Calculated properties

When CaAu2In [Fm-3m] is calculated with AM05, the density of states within about 0.2 eV of the Fermi energy is 0.382 states/eV per atom and the average band velocity magnitude at E_F is 9.674 10⁵ m/s.
We ran DFT (LDA) on LuCoIrGe2 [I-4m2] (biaxially strained by -1.5% in the (001) plane) and found that its density of states within about 0.2 eV of the Fermi energy is 0.421 states/eV per atom.
When Ca2MgGa3 [R-3m] is calculated with DFT-HSE06, the C33 is 119.9 GPa, the C44 is 31.94 GPa, the VRH Poisson's ratio is 0.221, the longitudinal acoustic velocity (polycrystalline average) is 4.664 km/s, the aggregate shear-wave velocity V_S is 2.793 km/s and the θ_D from the mean sound velocity is 326.7 K.
When BaMgLi2V2O8 [P-3] is calculated with SCAN+rVV10, the ΔE_f is -2.95 eV per atom.
We ran DFT (LDA) on HfTi2N2 [Immm] and found that its density of states within about 0.2 eV of the Fermi energy is 0.383 states/eV per atom.
We ran PET-OMAD-S (machine-learned potential) on Ti3InAl2 [P4/mmm] and found that its ΔE_f is -0.34 eV per atom.
We ran PET-MAD-S 1.6 (machine-learned potential) on LiVN2 [I-42d] and found that its ΔE_f is -1.02 eV per atom.
We ran DFT-r2SCAN on Rb2ThCl4IBr [Cm] and found that its V/N is 36.4 Å³ per atom.
When TaNbCN [R3m] is calculated with DFT-PBEsol, the ρ_0λ within the basal plane is 6.779 10⁻¹⁶ Ω m² and the c-axis resistivity–mean free path product is 18.06 10⁻¹⁶ Ω m².
When MgVGe [P4/nmm] is calculated with DFT-PBEsol, the density of states within about 0.2 eV of the Fermi energy is 0.532 states/eV per atom, the Voigt–Reuss–Hill shear modulus is 51.85 GPa, the E_VRH is 132.0 GPa, the C11 is 139.9 GPa, the C12 is 94.25 GPa and the C13 is 50.19 GPa.
When CuCNS (rhombohedral beta-CuCNS, R3m) is measured, the smallest direct gap is 3.84 eV (film, UV-vis absorption). We ran DFT-HSE06 on 3R beta-CuCNS [R3m] and found that its theoretical smallest direct gap is 3.784 eV.
When CsRbThPbS4 [P2/m] is calculated with DFT-HSE06, the theoretical smallest direct gap is 2.831 eV.
Measurements on unstrained Au2Al (phase not stated) find a band gap of 0 eV (metallic, no gap). We ran DFT (LDA) on MoSi2-type Au2Al (biaxially strained by +3% in the (110) plane) and found that its theoretical energy gap is 0.00 eV.
When HfTaNi4Si4 [Cmmm] is calculated with DFT-r2SCAN, the density of states within about 0.2 eV of the Fermi energy is 0.519 states/eV per atom.
When MgHf2B6 [P6/mmm] is calculated with MS-B86bl, the ΔE_f is -0.71 eV per atom.
We ran DFT-r2SCAN on Ba2YZrO6 [C2/m] and found that its ΔE_f is -3.28 eV per atom.
We ran DFT-PBEsol on AlBN2 [Pmc21] (biaxially strained by -3.6% in the (100) plane) and found that its theoretical energy gap is 4.30 eV.
When SrTaN2 [R-3m] is calculated with DFT-PBEsol, the density of states within about 0.2 eV of the Fermi energy is 0.336 states/eV per atom and the average band velocity magnitude at E_F is 5.874 10⁵ m/s.
When Ni3Pb [Pm-3m] (keeping the Pt3Pb lattice) is calculated with HISS, the theoretical energy gap is 0.00 eV.
When Cs2Na2HfTe4 [C222] is calculated with DFT-r2SCAN, the ΔE_f is -1.20 eV per atom.
When Mg2SiO4 [Fd-3m] (biaxially strained by +2% in the (110) plane) is calculated with SevenNet-l3i5 (machine-learned potential), the ΔE vs. the undeformed cell is 8.348 meV atom⁻¹ and the average in-plane stress (tensile positive) is 6.794 GPa.
We ran r2SCAN+rVV10 on Sn2F3Br [Cmcm] and found that its length of lattice vector a is 4.205 Å, its b lattice parameter is 13.62 Å, its lattice parameter c is 8.642 Å, its density is 5.022 g/cm³ and its average nearest-neighbour interatomic distance is 2.348 Å.
When CuPtAl2 [Pmmm] is calculated with DFT (LDA), the density of states within about 0.2 eV of the Fermi energy is 0.282 states/eV per atom and the average band velocity magnitude at E_F is 8.045 10⁵ m/s.
When LaSbAs2O8 [I-4] is calculated with HSE06+BSE, the refractive index at λ = 589 nm from the Bethe–Salpeter equation is 2.223.
When Sc4CuAg3 [Im-3m] is calculated with PET-OMAD-S (machine-learned potential), the Voigt–Reuss–Hill shear modulus is 33.92 GPa, the E_VRH is 90.07 GPa, the maximum phonon frequency at Γ (simulation cell) is 228.7 cm^-1, the energy relative to the composition-weighted average of ScAg and ScCu in their Pm-3m forms is 19.54 meV atom⁻¹, the VRH Poisson's ratio is 0.328 and the longitudinal acoustic velocity (polycrystalline average) is 4.583 km/s.
When La6InAgZn4 [I4/mmm] (on the lattice of Y6InAgZn4) is calculated with DFT-r2SCAN (remark: without LO-TO splitting), the highest-frequency Γ mode without LO–TO splitting is 174 cm^-1.
We ran DFT-PBEsol on LiSrZnF6 [P312] and found that its V/N is 13.3 Å³ per atom.
When Cu2HgGeS2Te2 [C2] is calculated with DFT (LDA), the V/N is 22.7 Å³ per atom.
We ran DFT-HSE06 on Sr2RuH6 [Fm-3m] (biaxially strained by +1% in the (001) plane) and found that its theoretical smallest direct gap is 3.680 eV.
We ran r2SCAN+D3(BJ) on In4TeSe2S [Cm] and found that its shortest Se–X distance (X in the first shell) is 2.628 Å and its longest Se–neighbour distance in the first coordination sphere is 2.674 Å.
When ZnBi2ZrO6 [R3] is calculated with evGW@r2SCAN, the theoretical energy gap is 4.42 eV.
We ran r2SCAN+rVV10 on NiO2F2 [P-1] (on the lattice of PdO2F2) and found that its average nearest-neighbour interatomic distance is 1.637 Å and its avg. NN distance at the Ni site (6 neighbors) is 1.976 Å.